Simulation summary

## Zr<sub>3</sub>ZnAl<sub>2</sub> in No. 123
PET-MAD-S 1.6 (machine-learned potential) results
polycrystalline shear modulus in the Voigt-Reuss-Hill approximation: 51.41 GPa
Young's modulus E in the Hill approximation: 132.6 GPa
elastic constant C<sub>11</sub>: 154.5 GPa
elastic constant C<sub>12</sub>: 80.64 GPa
elastic constant C<sub>13</sub>: 77.84 GPa
elastic constant C<sub>33</sub>: 161.4 GPa

## Zn<sub>2</sub>GaNO<sub>2</sub> in No. 36
MACE-MPA-0 (machine-learned potential) results
lowest optical-branch frequency at the BZ center (negative for an imaginary mode): 99.07 cm-1

## Au<sub>2</sub>AgAl in No. 12, lattice fixed to that of Au<sub>2</sub>AgZn
r2SCAN+rVV10 results
near-Fermi-level density of states (DOS, window half-width ≈ 0.2 eV): 0.236 states/eV per atom
average electron speed at the Fermi level: 10.39 10⁵ m/s

## InAlSb2 in R3m, +0.8% uniaxial strain along [11-20]
HSEsol results
calculated E<sub>g</sub>: 0.90 eV

## RbAu<sub>3</sub>Te<sub>2</sub> in No. 164
WC results
hole effective mass m<sub>h</sub>* harmonically averaged over directions: 0.530 m0

## ordered Mg<sub>0.5</sub>Cd<sub>0.5</sub>Te in No. 115, at p = 1 GPa
GLLB-SC results
calculated E<sub>g</sub>: 2.71 eV

## triclinic copper(II) tungstate
DFT-PBEsol results
remark: not the ground state; without LO-TO splitting
highest Γ-point phonon frequency: 867 cm-1
measured: highest zone-centre phonon 905.9 cm⁻¹ (single crystal, Raman scattering)

## Cd<sub>2</sub>Zn<sub>2</sub>SeS<sub>3</sub> in No. 5, lattice fixed to that of Mg<sub>2</sub>Zn<sub>2</sub>SeS<sub>3</sub>
DFT (r2SCAN) results
lowest optical-branch frequency at the BZ center (negative for an imaginary mode): 53.98 cm-1
mean clamped-ion dielectric constant: 5.727
mean long-wavelength refractive index: 2.393

## NbIrZn in No. 189
DFT (r2SCAN) results
ΔE<sub>f</sub>: -0.47 eV atom⁻¹

## Ba<sub>4</sub>AsSe<sub>2</sub>F in No. 10
DFT-PBEsol results
remark: doubtful
mean clamped-ion dielectric constant: 6.860
mean long-wavelength refractive index: 2.619

## TiGa<sub>2</sub>Al in No. 119
hybrid DFT (HSE06) results
lowest optical-branch frequency at the BZ center (negative for an imaginary mode): 130.3 cm-1

## BaIrTe in No. 187
hybrid DFT (HSE06) results
near-Fermi-level density of states (DOS, window half-width ≈ 0.2 eV): 0.546 states/eV per atom